Calculated properties

crystal; space group; system; functional; remark; result; experiment
Bi2InSbS6; R3m; -; PBE+D3(BJ); -; "density 5.830 g/cm³; mean nearest-neighbor separation 2.703 Å; a-axis lattice constant 3.928 Å; lattice parameter c 54.16 Å; d_avg (S site to first-shell neighbours) 2.784 Å"; -
CaNbO3 (calcium niobium oxide); Pm-3m, #221; under 20 GPa; PBEsol; -; mean density of states in a window of roughly ±0.2 eV centred on EF 0.209 states/eV per atom; -
ordered Rb2S0.5Te0.5; R-3m, #166; -; HSE06; -; computed smallest direct gap 2.669 eV; -
Mo7CrN8; Cm; -0.5% biaxial strain in the (001) plane; PBE; -; "mean density of states in a window of roughly ±0.4 eV centred on EF 0.445 states/eV per atom; E_strain 0.819 meV per atom; direction-averaged in-plane stress σip (positive for tension) -2.664 GPa"; -
MgCdPI; P3m1, #156; (0001) in-plane biaxial strain of -1%; HSE06; -; computed smallest direct gap 1.168 eV; -
Ba2YNbO6; Fm-3m; -; PBE; without LO-TO splitting; highest phonon wavenumber at q = 0 (without LO–TO splitting) 778 cm^-1; highest zone-centre phonon 806 cm⁻¹ (powder, Raman)
InGaAl2Sb4; Pmm2; at 4 GPa; PBE; -; atomic volume 29.5 Å³/atom; -
HfZrTi2Si4 (hafnium zirconium titanium silicide); Pm, #6; ε_[010] = +3%, uniaxial; PET-OMAD-S (machine-learned potential); -; atomic volume 16.1 Å³/atom; -
ordered Cs0.5Na1.5S; C2/m, #12; -; r2SCAN; -; computed band gap 2.43 eV; -
RuCo intermetallic; R-3m, #166; -; revPBE; -; atomic volume 12.7 Å³/atom; -
LaYSc2O6; P-6m2; -; PBE; -; computed band gap 3.17 eV; -
KLiTa2O6 (potassium lithium tantalum oxide); R3, #146; (0001) in-plane biaxial strain of -2.4%; CHGNet 0.3.0 (machine-learned potential); -; atomic volume 12.4 Å³/atom; -